zircon lutetium orthovanadate (+1.5% uniaxial deformation along [001]) was studied in HSEsol, where its calculated minimum vertical band gap equals 4.294 eV. Experiment gives unstrained LuVO4 (I41/amd) a band gap of 3.76 eV (optical absorption).
Within LDA, Tl4PbTe3 (I4/mcm) (remark: doubtful: the gap is so narrow that the bands may be crossed or inverted) is found to have a calculated E$_{gap}$ of 0.1 eV. Experimentally, Tl4PbTe3 (I4/mcm) has a band gap of 0.19 eV (tetragonal, single crystal, ellipsometry / UV-vis diffuse reflectance).
monoclinic SrAg$_{4}$BaO$_{4}$ (C2, monoclinic) was studied in GGA-PBE, where its conduction-band effective mass equals 1.00 m0.
Within PET-OMAD-S (machine-learned potential), trigonal ordered In$_{0.5}$Ga$_{0.5}$Sb (P3m1, trigonal) (remark: without LO-TO splitting) is found to have a highest optical phonon frequency at Γ of 202 1/cm.
monoclinic Hf$_{3}$SiO$_{8}$ (C2/m, monoclinic) was studied in GW (G₀W₀@PBE), where its calculated E$_{gap}$ equals 4.4 eV.
hexagonal CaPd$_{5}$ (P6/mmm, hexagonal) was studied in r2SCAN+rVV10, where its K$_{0}$ equals 136 GPa.
orthorhombic Ba$_{2}$CuH$_{6}$ (Cmce, orthorhombic) was studied in PET-MAD-S 1.6 (machine-learned potential), where its formation enthalpy equals -0.4 eV atom⁻¹.
Within LDA, monoclinic Ge$_{4}$N$_{4}$OS (Cm, monoclinic) (under biaxial strain of -3% in the (001) plane) is found to have a longest N–neighbour distance in the first coordination sphere of 1.853 Å and a lattice strain perpendicular to the (001) planes of 0.692 %.